Computed values

[SevenNet-l3i5 (machine-learned potential)] ordered Sc₀.₈In₀.₂N (space group C2/m), +1% equibiaxial strain in (001): atomic volume = 12.0 A^3/atom
[DFT-LDA] copper bismuth hydride (CuBiH₄) (space group Cmmm): atomic volume = 10.6 A^3/atom
[GGA-PBE] W₂Fe₄ZnSn intermetallic (space group R3̄m), in the ferromagnetic phase: atomic volume = 13.4 A^3/atom
[GGA-PBE] Ag₂CuSn intermetallic (space group Pmn2₁), -2.4% equibiaxial strain in (001): atomic volume = 18.0 A^3/atom
[DFT-LDA] ZnSiN₂ (space group P3m1), under uniaxial strain of -1% in the [0001] direction: atomic volume = 10.1 A^3/atom
[CHGNet 0.3.0 (machine-learned potential)] rhombohedral KNbO₃ (space group R3m), under uniaxial strain of -2% in the [112̄0] direction: atomic volume = 13.7 A^3/atom; vs observed: unstrained KNbO3 (P4mm): volume 12.98 Å³/atom (diffraction)
[GGA-PBE] rock-salt PbSe (space group Fm-3m): atomic volume = 29.9 A^3/atom; vs observed: volume 28.71 Å³/atom (diffraction)
[MACE-MPA-0 (machine-learned potential)] indium gallium aluminum antimonide (InGaAlSb₃) (space group P3m1): atomic volume = 31.8 A^3/atom
[GGA-PBE] Mg₅In intermetallic (space group P6̄2m), +1.6% equibiaxial strain in (0001): atomic volume = 23.4 A^3/atom
[PBE+D3(BJ)] niobium tungsten selenide (NbW₃Se₈) (space group Pmm2), under uniaxial strain of -3% in the [100] direction: atomic volume = 19.7 A^3/atom
[PET-OMat-S (machine-learned potential)] RbO₄Cl (space group F4̄3m): atomic volume = 19.9 A^3/atom; vs observed: volume 18.65 Å³/atom (diffraction)
[r²SCAN] titanium iridium silicide (Ti₃IrSi₄) (space group Pm): atomic volume = 14.4 A^3/atom
[GGA-PBEsol] molybdenum phosphide (MoP) (space group P6̄m2): atomic volume = 14.1 A^3/atom; vs observed: volume 14.35 Å³/atom (diffraction)
[MACE-MPA-0 (machine-learned potential)] ZrSiO₄ (space group P321): atomic volume = 20.8 A^3/atom; vs observed: ZrSiO4 (I41/amd): volume 10.86 Å³/atom (diffraction)
[GGA-PBEsol] lithium indium telluride (LiInTe₂) (space group P3m1): atomic volume = 32.0 A^3/atom
[GGA-PBEsol] ordered HfSn₀.₅Ge₀.₅O₄ (space group Immm), +0.5% equibiaxial strain in (100): atomic volume = 11.7 A^3/atom
[GFN1-xTB (tight binding)] WSSe (space group P6̄m2), +1% equibiaxial strain in (0001): atomic volume = 18.2 A^3/atom
[WC] beta-quartz SiO₂: atomic volume = 13.9 A^3/atom; vs observed: volume 13.23 Å³/atom (diffraction)
[r²SCAN] CO₂ (space group C222₁): atomic volume = 7.8 A^3/atom; vs observed: CO2 (Pa-3): volume 14.82 Å³/atom (150 K, diffraction)
[PBE+U] lithium scandium vanadium oxide (LiScVO₄) (space group Imma): atomic volume = 11.4 A^3/atom
[GGA-PBEsol] titanium niobium germanide (TiNbGe₂) (space group Cmmm), -1.5% equibiaxial strain in (001): atomic volume = 15.8 A^3/atom
[GGA-PBE] wurtzite ZnS (space group P6₃mc), hexagonal wurtzite as starting point: atomic volume = 20.1 A^3/atom; vs observed: volume 19.81 Å³/atom (diffraction)
[PET-OMat-S (machine-learned potential)] PdS (space group P42/mmc): atomic volume = 19.3 A^3/atom; vs observed: PdS (P42/m): volume 17.08 Å³/atom (diffraction)
[GGA-PBE] Cd4SSeTe2 (space group Pm), +1% uniaxial strain along [010]: atomic volume = 31.8 A^3/atom